At the GGA-PBEsol level, K2H6PbO6 (R-3, #148) (remark: doubtful: it relaxed to a cell whose proportions differ from the given one's by over 8%) shows a ΔHf of -1.25 eV atom⁻¹.
According to DFT-LDA, rock-salt ScP (Fm-3m) has a N(E) within ~0.2 eV of EF of 0.134 states/eV per atom.
According to vdW-DF-cx, Ta2HfN (P4/nmm, #129) has a cell volume per atom of 15.0 Å³/atom.
According to GGA-PBEsol, ScCeSi (I4/mmm, #139) has a N(E) within ~0.2 eV of EF of 3.071 states/eV per atom, a near-EF spin polarization of 49.13 % and a maximum site-projected spin moment of 0.679 Bohr magnetons. In experiments on ScCeSi (P-1), the ordered moment is 1.51 μB (for Ce, 1.5 K, neutron powder diffraction).
At the r2SCAN meta-GGA level, Ni6VTiSc4 (C2/m, #12) (at 10 GPa) shows a unit-cell parameter a of 8.280 Å, a b lattice parameter of 5.974 Å, a cell parameter along the c axis of 6.996 Å, a mass per unit volume of 6.337 g/cc, a ⟨dNN⟩ of 2.450 Å and a shortest Ti–neighbor distance in the first coordination shell of 2.399 Å.
At the HSE06 hybrid DFT level, Y2CoGa3 (Cm) (on the lattice of Y2CoSn3) shows a theoretical energy gap of 0.00 eV.
At the GGA-PBEsol level, PbSi3Ge4 (Pm, #6) shows a cell volume per atom of 23.5 Å³/atom.
According to HISS, Li2BeSiTe4 (I-4) (at 4 GPa) has a theoretical energy gap of 2.29 eV.
At the r2SCAN meta-GGA level, Ga2CuAuTe2Se2 (C2, #5) shows a mean interatomic distance between tellurium and its 4 nearest neighbouring atoms of 2.636 Å and a mean interatomic distance between selenium and its 4 nearest neighbouring atoms of 2.493 Å.
At the GGA-PBEsol level, GaNiPtHf (P-6m2, #187) shows a cell volume per atom of 15.5 Å³/atom.
At the r2SCAN meta-GGA level, Mn2Pd2Sr2Si3Ge (C2, #5) shows a N(E) within ~0.4 eV of EF of 0.414 states/eV per atom, a near-EF spin polarization of 21.29 % and a maximum site-projected spin moment of 3.753 Bohr magnetons.
At the MACE-MPA-0 (machine-learned potential) level, NaBO2 (I-42d, #122) shows a ΔHf of -2.30 eV atom⁻¹. Measurements on NaBO2 (trigonal, R-3c) find a formation enthalpy of -976 kJ/mol (298 K).
At the DD-r2SCANH+SOC level, BaS2O6 (R3, #146) shows a theoretical energy gap of 9.43 eV.
At the PBEsol+DMFT level, W2GaCuO6 (R3, #146) shows a maximum PM-phase persistent d-shell moment of 0.005 Bohr magnetons, a max. d-shell μ_inst of 0.216 Bohr magnetons and a quasiparticle mass renormalization of 1.000.
According to SevenNet-0 (machine-learned potential), ZrTaC2 (R3m, #160) has a cell volume per atom of 12.4 Å³/atom.
At the GGA-PBEsol level, B4NP2As (Pmm2) (remark: without LO-TO splitting) shows a highest optical phonon frequency at Γ of 865 cm^-1.